Simulation summary

- Ga₅PAs₄ (I-4): LDA volume 22 Å³ per atom
- cubic Sb₂O₃: r2SCAN+D3(BJ) volume 17 Å³ per atom [experiment: volume 17.17 Å³/atom (diffraction)]
- D03 GaFe₃ (Fm-3m): PET-OMat-S (machine-learned potential) volume 12 Å³ per atom [experiment: GaFe3 (Pm-3m): volume 12.67 Å³/atom (diffraction)]
- LaAg5 (P6/mmm): AM05 volume 21 Å³ per atom